Simulation summary

At the DFT-PBEsol level, MgCu2SiSe4 [Pmn21] (-4.5% uniaxial strain along [100]) shows a volume of 21 Å3/atom. Measurements on unstrained MgCu2SiSe4 (Pmn21) find a volume of 21.98 Å³/atom (293 K, diffraction).

At the PBE+D3(BJ) level, W2SeTe3 [P3m1] (at 1.5 GPa) shows a volume of 22 Å3/atom.

According to RPBE, TiTaRuAl [Pmmm] (remark: doubtful: it relaxed to a cell whose proportions differ from the given one's by over 8%) has a volume of 16 Å3/atom.

At the MACE-MPA-0+D3(BJ) (machine-learned potential) level, BeBrCl [Pbam] (-3% uniaxial strain along [001]) shows a volume of 25 Å3/atom.

According to DFT (r2SCAN), marcasite-type OsAs2 (+1.5% biaxial strain in the (010) plane) has a volume of 17 Å3/atom. Measurements on unstrained OsAs2 (Pnnm) find a volume of 16.82 Å³/atom (diffraction).

At the r2SCAN+rVV10 level, ZrTiC2 [C2/m] shows a volume of 12 Å3/atom.

According to DFT-PBEsol, rock-salt LiCl [Fm-3m] has a volume of 16 Å3/atom. In experiments on it, the volume is 17.00 Å³/atom (diffraction).

According to DFT-PBE, Tb2Mn6P5 [I4/mmm] has a volume of 14 Å3/atom.

According to DFT-PBE, Mg4Bi2O9 [P-3c1] has a volume of 12 Å3/atom.

According to DFT (LDA), Ge2SiN4 [Pm] (+1% uniaxial strain along [010]) has a volume of 12 Å3/atom.

According to DFT-PBEsol, Na5InSe2S2 [P2_1] has a volume of 24 Å3/atom.

According to rigid-ion Morse (force field), rock-salt ZnO [Fm-3m] (-0.5% biaxial strain in the (001) plane) has a volume of 9 Å3/atom. When unstrained ZnO (P63mc) is measured, the volume is 11.80 Å³/atom (diffraction).

According to SevenNet-l3i5 (machine-learned potential), RbNbSe3 [Amm2] has a volume of 29 Å3/atom.

At the PET-OMat-S (machine-learned potential) level, GeSi3 [Fmm2] shows a volume of 22 Å3/atom.

According to DFT-PBE, PtCuIn [F-43m] has a volume of 18 Å3/atom.

According to DFT (r2SCAN), cubic perovskite CsSnI3 has a volume of 49 Å3/atom. In experiments on CsSnI3 (Pnma), the volume is 43.59 Å³/atom (300 K, diffraction).